Calculations on Li2GeO3 (Cmc21) with SCAN yield a bulk modulus of 78 GPa. Calculations on rhombohedral CsGeI3 (on the r2SCAN+rVV10 structure) with r²SCAN with spin-orbit coupling yield a calculated VBM–CBM gap of 0.73 eV. In experiments on it, the band gap is 1.6 eV. With r²SCAN+D4, we obtain for TiCl4 (P21/c) a V/N of 29.8 Å^3/atom. In the lab, TiCl4 (P21/c) shows a volume of 29.62 Å³/atom (150 K, diffraction). With r²SCANh, we obtain for B2 YRh an E_f of -0.96 eV per atom. When it is measured, the formation enthalpy is -152 kJ/mol (298 K, high temperature calorimetry). Calculations on monoclinic KClO3 (P21/m) with optB88-vdW yield an a-axis length of 4.643 Å, a lattice parameter b of 5.568 Å, a c lattice constant of 6.864 Å and a lattice parameter β of 108.08 °. In experiments on it, a = 4.657, b = 5.591, c = 7.099 Å (single crystal, single-crystal X-ray diffraction, on the paper's own axes). With PBEsol, we obtain for Pb2V2O5(SeO3)2 (P-1) an a-axis length of 6.817 Å, a lattice parameter b of 7.156 Å, a c lattice constant of 9.804 Å, an interaxial angle alpha of 96.83 ° and a lattice parameter β of 93.20 °. With vdW-DF3-opt2, we obtain for B2 CsI an E_f of -1.61 eV per atom. Experimentally, CsI (Pm-3m) has a formation enthalpy of -349 kJ/mol (cubic). With LDA, we obtain for Rb(H2SeO3)(HSeO3) (P212121) an E_f of -1.31 eV per atom.